Simulation summary

crystal  symmetry  system  observed  functional  mean atomic volume [Å^3/atom]
Cd2Hg3Se2TeS2  Pm  -  -  Stillinger-Weber (force field)  27.8
Ag₃Cd  Pm3̄m, No. 221  -  -  MACE-MPA-0 (machine-learned potential)  18.7
Sn4GaS8  F-43m  -  -  r2SCAN  23.7
Co₇Mn  Fm3̄m, No. 225  external pressure of 6 GPa  -  SevenNet-l3i5 (machine-learned potential)  10.1
HfTiNb2Si4  Pmmm  -  -  r2SCAN+SOC  15.8
Ir₄ScTi₂V₂Y  C222, No. 21  -  -  PBEsol  17.8
LaTeSe2O  P4/nmm  +0.75% biaxial strain in the (001) plane  -  PBEsol  23.3
B₄V₃  Immm, No. 71  -  volume = 8.52 Å³/atom (diffraction)  PBEsol  8.3
Al7As3Bi4  R3m  -  -  r2SCAN  27.9
CdHfIn₂O₆  P6̄m2, No. 187  -  -  r2SCAN  13.9
lithium superoxide  Pa3̄, No. 205  -  LiO2 (Fm-3m): volume = 8.59 Å³/atom (diffraction)  PET-MAD-S 1.6 (machine-learned potential)  9.1
GeIn₂O₆Pt  R3, No. 146  -  -  vdW-DF2  13.9